In experiments on BP (F-43m), the electronic permittivity is 7.8 (300 K). At the DFT (PBE) level, zinc-blende BP (F-43m) shows an ε∞ (isotropic average) of 9.157.
According to DFT (r2SCAN), LiNaClBr (R3m) (+1.5% biaxial strain in the (0001) plane) has an ε∞ (isotropic average) of 2.718.
At the DFT (PBE) level, Li₂PbTeO₆ (R3) (remark: doubtful) shows an ε∞ (isotropic average) of 5.722 and a mean long-wavelength refractive index of 2.392.
Experiment gives GaN (F-43m) an electronic permittivity of 5.35 (zinc blende, single crystal, 300 K). At the DFT (PBE) level, zincblende GaN shows an ε∞ (isotropic average) of 6.189.
As measured, SiO2 (P3221) has an electronic permittivity of 2.4 (α-quartz). According to PBE+D3(BJ), alpha-quartz SiO2 (P3221) has an ε∞ (isotropic average) of 2.464.
At the DFT (PBEsol) level, Li₃Ag₂F₅ (Immm) (remark: doubtful) shows an ε∞ (isotropic average) of 3.499.
When unstrained AlSb (F-43m) is measured, the electronic permittivity is 10.24. When unstrained AlSb (cubic, F-43m) is measured, the refractive index is 3.2 (at 5000 nm). According to DFT (PBEsol), wurtzite AlSb (P63mc) (-0.75% biaxial strain in the (0001) plane) (remark: doubtful) has an ε∞ (isotropic average) of 11.66 and a mean long-wavelength refractive index of 3.415.
At the DFT (PBEsol) level, CsGeCl3 (R3m) (remark: doubtful) shows an ε∞ (isotropic average) of 5.578 and a mean long-wavelength refractive index of 2.362.
As measured, SiC (F-43m) has an electronic permittivity of 6.52 (3C, 300 K) and a refractive index of 2.64 (β (zincblende)). As measured, SiC (6-layer polytype, P63mc) has a size of the birefringence of 0.043 (at 589 nm, Thibault's sodium-light value). At the PBEsol+D3(BJ) level, 3C-SiC shows an ε∞ (isotropic average) of 6.997, a mean long-wavelength refractive index of 2.645 and a signed birefringence (nε − nω) of 0.000.
According to DFT (PBE), TiNiSi (F-43m) (+1.6% uniaxial strain along [111]) (remark: doubtful) has an ε∞ (isotropic average) of 21.81 and a mean long-wavelength refractive index of 4.670.
Measurements on MgS (Fm-3m) at ambient pressure find a refractive index of 2.271 (at 589 nm, 298 K). Measurements on MgS (rock-salt, Fm-3m) at ambient pressure find an electronic permittivity of 5.11. At the r²SCAN+D3(BJ)-ATM level, niningerite (MgS) (pressure: 2.5 GPa) shows an ε∞ (isotropic average) of 4.920, a mean long-wavelength refractive index of 2.218 and a signed birefringence (nε − nω) of 0.000.
According to DFT (PBE), Cd₂PbSSe₂ (I-4m2) (remark: doubtful) has an ε∞ (isotropic average) of 7.288 and a mean long-wavelength refractive index of 2.700.